First-principles data

Task: estimate the PBEsol+DMFT result for ZrNiGa (P-62m).
Answer: largest lasting moment of a d shell in the paramagnet 0.052 μB, largest instantaneous moment of a d shell 1.049 μB and mass enhancement of the quasiparticles 1.103

Q: What does MS2 give for AgMnSi (P4/nmm, tetragonal)?
A: The net moment is 0.72 μB per atom.

Q: What does HSE06 give for La4Pd3Rh (P-1, triclinic) (P1 order with 25% unlike pairs) (remark: doubtful: it includes the strain energy of another functional's geometry)?
A: The energy relative to the Cm order is -4.713 meV/atom.

Task: estimate the r²SCAN result for Cd2PtSSe2 (P-3m1, trigonal).
Answer: density of states within about 0.2 eV of the Fermi level 0.325 states/eV per atom

Q: What does r²SCAN give for K2NiF4-type Ca2GeO4 (I4/mmm, tetragonal) (+1.5% biaxial strain in the (100) plane, other dimensions held)?
A: The calculated smallest direct gap is 4.105 eV.

Q: What does PBEsol give for Li2Sn2Se3 (C2/m, monoclinic)?
A: The volume is 23.4 Å³ per atom.

Task: estimate the r²SCAN result for Y2Mn3RuSi4 (P-4m2).
Answer: transverse speed of sound in a polycrystal 3.846 km/s and elastic Debye temperature 503.0 K

Task: estimate the PET-OMat-S (machine-learned potential) result for HfTiCr4 (Pmma) (-4.5% uniaxial strain along [100], other dimensions held).
Answer: energy relative to the unstrained cell 26.86 meV/atom and uniaxial stress, positive in tension -14.08 GPa

Q: What does HSE06 give for K2Te5 (C2/m)?
A: The energy of formation is -0.58 eV per atom.

Q: What does PBEsol give for Li2CrBr5 (Cm, monoclinic)?
A: The net moment is 0.00 μB per atom.

When Sr2SiS4 (P21/m) is measured, the optical gap is 4.35 eV (roughly, the onset of absorption, at an unstated temperature, by diffuse reflectance, on a powder).
Q: What does DD-r2SCANH give for Sr2SiS4 (P21/m)?
A: The calculated smallest direct gap is 4.889 eV.

Task: estimate the WC result for Ca2Ni3As (R-3m).
Answer: calculated band gap 0.00 eV

Task: estimate the rev-vdW-DF2 result for Sr4Au3Sb (I4/mmm, tetragonal) (+1% biaxial strain in the (001) plane).
Answer: density of states within about 0.2 eV of the Fermi level 0.557 states/eV per atom

Q: What does M11 give for ordered Ba0.5Sr0.5O2 (C2/m, monoclinic) (at 12 GPa)?
A: The calculated band gap is 9.42 eV.

Q: What does HSE06 give for ZrTaMo2S8 (Pmm2, orthorhombic)?
A: The calculated band gap is 0.00 eV.

Q: What does PBEsol give for ordered La2S0.5Se2.5 (Immm, orthorhombic)?
A: The energy of formation is -1.95 eV per atom.

Task: estimate the PBEsol result for ScPtAu7 (Imm2).
Answer: volume 16.9 Å³ per atom

Task: estimate the MACE-MPA-0 (machine-learned potential) result for Sc4PdCo3 (R-3m).
Answer: lowest optical phonon at the zone centre (negative if imaginary) 109.5 cm⁻¹

Task: estimate the HSE06 result for NpOSe (P4/nmm) (+2.4% uniaxial strain along [100], other dimensions held) (remark: doubtful: the cells may be in different spin or electronic states, so their differences needn't come from the stated change).
Answer: net moment 1.00 μB per atom

Task: estimate the LDA result for MgHgCdSe3 (P3m1, trigonal) (remark: doubtful: the gap is so narrow that the bands may be crossed or inverted).
Answer: calculated smallest direct gap 0.141 eV

Task: estimate the PBEsol result for Mn6FeInO2 (Fm-3m).
Answer: volume 12.0 Å³ per atom

Task: estimate the PBEsol result for In6S7 (P2_1/m, monoclinic) (+1.5% biaxial strain in the (001) plane).
Answer: energy relative to the unstrained cell 2.464 meV/atom and mean in-plane stress, positive in tension 1.175 GPa

Task: estimate the r²SCAN result for Hf2TiIrO8 (C2/m).
Answer: shortest distance from Ir to its first shell of neighbours 1.972 Å and longest distance from Ir to its first shell of neighbours 2.053 Å

In experiments on BiTe (P-3m1), the formation enthalpy is -34 kJ/mol (298 K, EMF of concentration cells).
Q: What does PBEsol give for BiTe (F-43m, cubic)?
A: The energy of formation is 0.25 eV per atom.

Task: estimate the HSE06 result for YLu2Sc3Pd6 (Immm, orthorhombic) (-0.5% uniaxial strain along [001]).
Answer: volume 19.4 Å³ per atom

Q: What does r²SCAN give for HfZr2S6 (P-3m1, trigonal)?
A: The energy of formation is -1.50 eV per atom.

Q: What does SCAN give for Ga3Al3Sb2PAs3 (Cm, monoclinic) (-3% uniaxial strain along [100])?
A: The hole mass (harmonic mean over directions) is 0.167 m_e.

When TiN (rock-salt (B1), Fm-3m) is measured, the band gap is 0 eV (a metal, no gap).
Q: What does rMS-RPBEl give for TiN (I4/mmm, tetragonal)?
A: The calculated band gap is 0.00 eV.

Task: estimate the PBEsol result for Zr2Ag2In3Sn (Fmmm, orthorhombic).
Answer: energy of formation -0.33 eV per atom

Task: estimate the Stillinger-Weber (force field) result for Cd6TeS5 (P31m, trigonal).
Answer: shear modulus (Hill average) 36.52 GPa, Young's modulus (Hill average) 90.44 GPa, elastic constant C11 108.3 GPa, elastic constant C12 34.58 GPa, elastic constant C13 30.03 GPa and elastic constant C33 112.2 GPa

Q: What does PBEsol give for Lu2GaSi2 (Immm, orthorhombic)?
A: The lowest optical phonon at the zone centre (negative if imaginary) is 96.26 cm⁻¹.

Q: What does HSE06@PBE give for AlTe (C2/m, monoclinic) (on the lattice of GaTe)?
A: The calculated band gap is 1.96 eV.